Computed values

[HSE06+D3(BJ)] AuGaTe2 (Ibam), sheet, 2 layers: theoretical energy gap = 1.28 eV
[GGA-PBEsol] CsHIF7 (P-1), (010) surface, 15.5 Å film: theoretical energy gap = 4.55 eV
[mTASK] Pt2Se3Te (#12), isolated sheet, 2-layer: theoretical energy gap = 0.61 eV
[HSEsol] MgCd3Zn2S6, (10-10) surface slab, ~12 Å thick ({11-20} of the parent hexagonal lattice), outermost S replaced by O: theoretical energy gap = 2.93 eV
[HSE12s] hexagonal FeGe: theoretical energy gap = 0.00 eV; vs expt.: band gap = 0 eV (hexagonal kagome (CoSn type), metallic, no gap)
[HSE06@PBE] ZnTe (110), 17.1 Å thick layer: theoretical energy gap = 2.36 eV; vs expt.: bulk ZnTe (F-43m): band gap = 2.26 eV
[HSE03] ZrNi5B2 (#71): theoretical energy gap = 0.00 eV
[HISS] PtCoGe, (010) surface slab, film thickness ~9 Å, plane indexed on the ordered lattice, Ir replacing the outermost Co atoms: theoretical energy gap = 0.00 eV
[DFT-LDA] Cu3VSSe3 (R3m): theoretical energy gap = 0.77 eV
[r²SCAN] ScAu8Ga2 (001) (#12), 13.0 Å thick layer: theoretical energy gap = 0.00 eV
[rev-vdW-DF2] AsP3Se6 (#8): theoretical energy gap = 0.35 eV
[HSE] HfAs (001) (#63), 17.5 Å thick layer: theoretical energy gap = 0.00 eV
[DFT-LDA] AlTaSe4 (#10): theoretical energy gap = 0.00 eV
[HSE12s] Ti2Co3NiAl10 (Amm2): theoretical energy gap = 0.00 eV
[DFT-LDA] OsTlOCl4 (#12): theoretical energy gap = 0.00 eV
[HSE] In5P2AsSb2 (100) (#44), 8.7 Å thick layer: theoretical energy gap = 1.57 eV